Simulation summary

We ran r²SCAN, with HSE06's ε∞ on YTiRuO6 (space group P312) and found that its static relative permittivity is 32.7. We ran DFT (r2SCAN) on Al₃Mg₃N₅ (space group R3m, rhombohedral) and found that its static relative permittivity is 9.9. When Mo₂O₁₁V₂ (space group C2, monoclinic) is calculated with r²SCAN+U, the static relative permittivity is 36.2. When Nd2Zr3O9 (space group P-1) is calculated with DFT (r2SCAN), the static relative permittivity is 25.6. We ran r²SCAN+U+rVV10, with HSE06's ε∞ on BCuF₅ (space group C2/m, monoclinic) and found that its static relative permittivity is 3.7. We ran hybrid DFT (HSE06) on AcAs (space group Fm-3m) and found that its static relative permittivity is 38.1. We ran HSEsol on Ba₃OSi (space group P6₃/m, hexagonal) and found that its static relative permittivity is 32.2. When Mn6Ti5Ge7O30 (space group P-1) is calculated with r²SCAN+U, with HSE06's ε∞, the static relative permittivity is 26.2. We ran DFT (r2SCAN) on HfO₆P₂ (space group Pa3̄, cubic) and found that its static relative permittivity is 8.3. We ran r²SCAN, with HSE06's ε∞ on Gd₃O₂₄Y₁₃ (space group P1, triclinic) and found that its static relative permittivity is 12.8. When double perovskite Ca₃O₆W is calculated with r²SCANh, the static relative permittivity is 23.4. When it is measured, the static permittivity is 15.3 (polycrystal, microwave dielectric measurement). When NpO₆W (space group R3̄, rhombohedral) is calculated with r²SCAN+U, with HSE06's ε∞, the static relative permittivity is 129.3. When InSb2Se4I (space group C2/m) is calculated with DFT (r2SCAN), the static relative permittivity is 58.1. We ran DFT (r2SCAN) on O₅SiZn₃ (space group P2₁, monoclinic) and found that its static relative permittivity is 6.8. We ran r²SCAN+U, with HSE06's ε∞ on GeMnO₅Ti (space group Pnma, orthorhombic) and found that its static relative permittivity is 12.1. We ran PBE0 on anatase HfO₂ (space group I4₁/amd, tetragonal) and found that its static relative permittivity is 11.9. Experimentally, HfO2 (phase not stated) has a static permittivity of 25 (bulk value).